We ran DFT-HSE06 on orthorhombic Fe2Ge4IrRuSr2 in C222 and found that its ΔE_f is -0.44 eV/atom.
We ran DFT-HSE06 on cubic HNZr in F-43m and found that its calculated band gap E_g is 2.72 eV.
When rhombohedral Pb3PtSeTe3 in R3m is calculated with DFT-r2SCAN, the crystal density is 8.960 g/cm^3, the nearest-neighbor distance averaged over all atoms is 2.966 Å, the a-axis lattice constant is 4.198 Å, the c lattice constant is 46.56 Å and the average of the 6 shortest interatomic distances from the Pt site is 2.776 Å.
We ran r2SCAN+D3(BJ)-ATM on HfThCl8 in I-4m2 (+1.5% biaxial strain in the (110) plane) and found that its low-frequency dielectric constant is 14.4.
We ran r2SCAN+rVV10 on monoclinic I6Si2V in C2/m and found that its harmonic mean of the directional hole effective masses is 1.330 m_0 and its maximum local spin moment is 2.772 Bohr magnetons.
When trigonal Al2GaPSb2 in P3m1 is calculated with mBJ, the electron effective mass is 0.18 m_0.
When cubic AlCuIrPd in F-43m is calculated with DFT-r2SCAN, the crystal density is 12.12 g/cm^3, the nearest-neighbor distance averaged over all atoms is 2.587 Å, the a-axis lattice constant is 5.974 Å and the average of the 8 shortest interatomic distances from the Pd site is 2.587 Å.
We ran DFT-PBEsol on orthorhombic Al2BaSe2Te2 in Pnc2 and found that its volume is 31.0 Å^3/atom.
When Ca2HfZrP4 in P2/m is calculated with DFT-r2SCAN, the ΔE_f is -1.47 eV/atom.
We ran DFT-PBEsol on monoclinic Hg3S2Se2Te2Zn3 in Cm and found that its Hill-averaged shear modulus G_H is 19.27 GPa, its VRH Young's modulus is 51.74 GPa, its highest phonon frequency at q = 0 for the cell used in the calculation is 293.4 cm-1, its E_mix (ref. Hg3Zn3Se4Te2 and Hg3Zn3S4Te2, both Cm) is -6.527 meV atom⁻¹, its Hill-averaged Poisson ratio is 0.342 and its polycrystalline longitudinal elastic wave velocity v_l is 3.450 km s⁻¹.
We ran HSE03 on trigonal CMoN5Ti5 in P3m1 and found that its calculated band gap E_g is 0.00 eV.
We ran mBEEF on Al4Si in I4/m and found that its D(E) averaged from about 0.2 eV below to about 0.2 eV above E_F is 0.374 states/eV per atom.
We ran DFT-PBEsol on monoclinic GeK2MgS2Se2 in C2 and found that its ΔE_f is -1.01 eV/atom.
In experiments on PtO (P42/mmc), the volume is 12.34 Å³/atom (diffraction). When tetragonal platinum(II) oxide (PtO) in P4_2/mmc is calculated with DFT-r2SCAN, the volume is 13.0 Å^3/atom.
In the lab, CaF2 (Fm-3m) shows a bulk modulus of 82.74 GPa. When alpha-calcium fluoride is calculated with DFT-r2SCAN, the K_0 is 91 GPa.
As measured, unstrained SrO (Fm-3m) has a highest zone-centre phonon of 224 cm⁻¹. When rock-salt strontium oxide in Fm-3m (+1.2% shear strain between [001] and [110]) is calculated with WC (remark: without LO-TO splitting), the highest phonon wavenumber at q = 0 (without LO–TO splitting) is 221 cm-1.
We ran DFT-PBEsol on triclinic Al2As4Ga3InP2 in P1 and found that its estimated Vickers hardness (empirical correlation) is 6.167 GPa, its polycrystalline longitudinal elastic wave velocity v_l is 5.293 km s⁻¹, its aggregate shear-wave velocity V_S is 3.007 km s⁻¹ and its Debye temperature Θ_D from the average sound velocity is 351.7 K.
We ran Hartree-Fock on tetragonal ordered Hg0.8Zn0.2S in I-4m2 (-0.5% uniaxial strain along [100]) and found that its strain-induced change in total energy is 0.128 meV atom⁻¹ and its tension-positive uniaxial stress is -0.309 GPa.
We ran BLYP on NaMgBN2 in I-4m2 and found that its highest phonon frequency at q = 0 for the cell used in the calculation is 1665 cm-1.
Experiment gives Ag2O3 (Fdd2) a volume of 12.36 Å³/atom (diffraction). We ran vdW-DF2 on orthorhombic silver(III) oxide (Ag2O3) in Fdd2 and found that its volume is 14.0 Å^3/atom.
When tetragonal CdCuOS in P4/nmm is calculated with optB88-vdW, the D(E) averaged from about 0.2 eV below to about 0.2 eV above E_F is 0.351 states/eV per atom.
When hexagonal BaCuNiSi in P-6m2 is calculated with DFT-PBEsol, the frequency of the lowest Γ-point optical mode (negative values denote imaginary frequencies) is 36.24 cm-1, the phonon-induced electrical resistivity parallel to the basal plane at 300 K is 15.27 uOhm cm, the phonon-limited resistivity along the c axis at 300 K is 154.3 uOhm cm, the electron-phonon coupling strength λ is 0.366 and the electronic mean free path at T = 300 K is 6.476 nm.
When rhombohedral Al3CuTi2 in R-3m (+2.25% biaxial strain in the (11-20) plane) is calculated with DFT-HSE06, the calculated band gap E_g is 0.00 eV.
We ran DD-PBE0 on orthorhombic Ga2InP2Sb in Imm2 (-2.25% uniaxial strain along [010], other dimensions held) and found that its calculated lowest direct band-gap energy E_dir is 0.706 eV.